Calculated properties

According to PBEsol, Ge₂SiN₄ (Pm, No. 6) has a unit-cell parameter a of 7.940 Å, a b-axis lattice constant of 3.037 Å, a c-axis lattice parameter of 7.945 Å, a theoretical density of 4.591 g/cm3, an average distance from each atom to its closest neighbor of 1.793 Å and an interaxial angle β in the conventional cell of 120.0 °.
At the PBE level, O substituting for N (site 4 of 4) in YSc7N8 (R-3m) (4.17% O) shows a unit-cell parameter a of 3.228 Å, a c-axis lattice parameter of 63.25 Å, a mean dopant-site bond length (CN = 6) of 2.360 Å and a relative change in volume per atom of -0.253 %.
At the PBEsol level, Ni substituting for Co in CoAgAl2 (P4/mmm) (under -3% of biaxial strain in the (001) plane (on the ordered crystal's own axes), 25% Ni) shows a unit-cell parameter a of 2.764 Å, a c-axis lattice parameter of 7.054 Å, a mean dopant-site bond length (CN = 8) of 2.445 Å and a relative change in volume per atom of 0.479 %.
According to PBE, Fe2SeTe (P-6m2) has a unit-cell parameter a of 4.010 Å, a c-axis lattice parameter of 5.057 Å, a theoretical density of 7.504 g/cm3, an average distance from each atom to its closest neighbor of 2.534 Å and a minimum interatomic distance of 2.429 Å.
According to PBEsol, P on the Se site (PSe) (7-fold site) in Na₆ZnSe₄ (sodium zinc selenide) (P6₃mc, No. 186) (1 out of 16) has a unit-cell parameter a of 9.262 Å, a c-axis lattice parameter of 7.117 Å, a mean nearest-neighbor distance dNN of the dopant site of 2.325 Å and a relative change in volume per atom of 0.000 %.
According to PBEsol, Ga₅InPAs₅ (P3m1, No. 156) has a unit-cell parameter a of 4.026 Å and a c-axis lattice parameter of 19.77 Å.
According to r²SCAN, Hf₂CSn MAX phase has a unit-cell parameter a of 3.327 Å and a c-axis lattice parameter of 14.42 Å. When Hf2CSn (P63/mmc) is measured, a = 3.32, c = 14.388 Å.
According to PBEsol, ordered Ge₀.₆Si₀.₄ (R3̄m, No. 166) has a unit-cell parameter a of 3.947 Å and a c-axis lattice parameter of 48.35 Å.
At the PBEsol level, the Li-Au-Sn compound Li₂AuSn (F4̄3m, No. 216) shows a unit-cell parameter a of 6.437 Å, a theoretical density of 8.209 g/cm3, an average distance from each atom to its closest neighbor of 2.787 Å and a minimum interatomic distance of 2.787 Å. When Li2AuSn (F-43m) is measured, a = 6.438 Å (diffraction).
According to PBE+D3(BJ), Sb on the Te site (SbTe) (site 2 of 2) in Sn₂SSeTe₂ (P3m1, No. 156) (1 out of 8) has a unit-cell parameter a of 3.955 Å, a c-axis lattice parameter of 12.21 Å, a mean dopant-site bond length (CN = 3) of 2.693 Å and a relative change in volume per atom of 0.959 %.
According to PBEsol, Co on the Ni site (CoNi) (14-fold site) in Mg₃Ni₂₀B₆ (magnesium nickel boride) (Fm3̄m, No. 225) (1 out of 20) has a unit-cell parameter a of 10.45 Å, a mean dopant-site bond length (CN = 2) of 2.067 Å and a relative change in volume per atom of 0.043 %.
According to PBEsol, In₂GaAl₂As₅ (indium gallium aluminum arsenide) (R3m, No. 160) has a unit-cell parameter a of 4.128 Å, a c-axis lattice parameter of 50.66 Å, a theoretical density of 4.851 g/cm3, an average distance from each atom to its closest neighbor of 2.488 Å and a minimum interatomic distance of 2.447 Å.
According to PBE, In₄P₂NSb (Pmm2, No. 25) has a unit-cell parameter a of 4.091 Å, a b-axis lattice constant of 4.198 Å and a c-axis lattice parameter of 11.94 Å.
At the PBE level, Zr substituting for Nb in C15 NbCo2 (Fd-3m) (1 in 8) shows a unit-cell parameter a of 6.755 Å, a mean dopant-site bond length (CN = 16) of 2.865 Å and a relative change in volume per atom of 1.099 %.
At the PBE level, the Ag-In compound Ag₂In (R3̄m, No. 166) shows a unit-cell parameter a of 3.118 Å, a c-axis lattice parameter of 21.50 Å, a theoretical density of 9.097 g/cm3, an average distance from each atom to its closest neighbor of 2.950 Å and a minimum interatomic distance of 2.908 Å.
According to PBE, Al₂InAsSb₂ (P3m1, No. 156) has a unit-cell parameter a of 4.381 Å, a c-axis lattice parameter of 10.80 Å, a theoretical density of 4.505 g/cm3, an average distance from each atom to its closest neighbor of 2.661 Å and a minimum interatomic distance of 2.621 Å.
According to rev-vdW-DF2, Li on the Ge site (LiGe) in GeSb₂S₄ (R3m, No. 160) (1 out of 4) has a unit-cell parameter a of 3.852 Å, a c-axis lattice parameter of 37.51 Å, a mean dopant-site bond length (CN = 3) of 2.459 Å and a relative change in volume per atom of -1.186 %.
According to PBEsol, L21 AlNi₂Nb has a unit-cell parameter a of 5.925 Å. In the lab, it shows a = 5.97 Å.
According to PBEsol, GaSc3N4 (P-43m) has a unit-cell parameter a of 4.765 Å.
According to r²SCAN, Pb substituting for In (site 1 of 4) in In4AlSb5 (Cm) (1 in 12) has a unit-cell parameter a of 15.25 Å, a b-axis lattice constant of 4.609 Å, a c-axis lattice parameter of 11.27 Å, a mean dopant-site bond length (CN = 4) of 2.965 Å and a relative change in volume per atom of 1.762 %.
At the r²SCAN level, In3GaP4 (P-43m) shows a unit-cell parameter a of 5.790 Å.
According to PBEsol, cerium nickel borocarbide (CeNi₂B₂C) (I4/mmm, No. 139) has a unit-cell parameter a of 3.591 Å, a c-axis lattice parameter of 10.13 Å, a theoretical density of 7.406 g/cm3, an average distance from each atom to its closest neighbor of 1.863 Å and a minimum interatomic distance of 1.497 Å. When CeNi2B2C (I4/mmm) is measured, a = 3.638 Å (298 K).
According to PBEsol, Sr₃P₄ (strontium phosphide) (Cc, No. 9) has a unit-cell parameter a of 5.790 Å, a b-axis lattice constant of 17.20 Å and a c-axis lattice parameter of 7.641 Å.
According to PBE, zinc silicon nitride (ZnSiN₂) (P3m1, No. 156) (+1.2% biaxial strain in the (0001) plane, indexed on the ordered cell) has a unit-cell parameter a of 3.109 Å and a c-axis lattice parameter of 5.245 Å.